## Cs2SiF6 [#225], 5 GPa
PBE results
average ε_∞: 2.233
n_∞ (orientational average): 1.494
refractive index difference n_e − n_o: 0.000
lab value: Cs2SiF6 (cubic, Fm-3m) at ambient pressure: refractive index = 1.391 (at 589 nm)

## BaSrTi2O6 [#38], -4.5% axial strain in the [001] direction
PBE results
average ε_∞: 6.455
n_∞ (orientational average): 2.541
lab value: Ba0.5Sr0.5TiO3 (alloy, Pm-3m): electronic permittivity = 5.37 (298 K, square of refractive index, film deposited at 0% OMR, refractive index squared), refractive index = 2.45 (film, at 470 nm, 298 K)

## HfZrS4 [#119]
PBE results
remark: doubtful
average ε_∞: 9.942
n_∞ (orientational average): 3.153

## ZrSi2C3 [#186]
PBE results
remark: doubtful
average ε_∞: 12.96
n_∞ (orientational average): 3.600

## h-ScN [P63/mmc]
PBEsol results
remark: doubtful
average ε_∞: 8.424
n_∞ (orientational average): 2.902
lab value: ScN (Fm-3m): electronic permittivity = 8.3 (film, spectroscopic ellipsometry), refractive index = 2.46

## SnO2 [#137]
revPBE results
remark: doubtful
average ε_∞: 6.011
n_∞ (orientational average): 2.452
lab value: SnO2 (rutile, P42/mnm): electronic permittivity = 3.92 (low temperature), refractive index = 2.006

## TiSiC2 [#186], (11-20) in-plane biaxial strain of -0.8%
PBE results
remark: doubtful
average ε_∞: 12.72
n_∞ (orientational average): 3.566

## CdHgBr2I2 [#115]
PBE+D3(BJ) results
remark: doubtful
average ε_∞: 5.024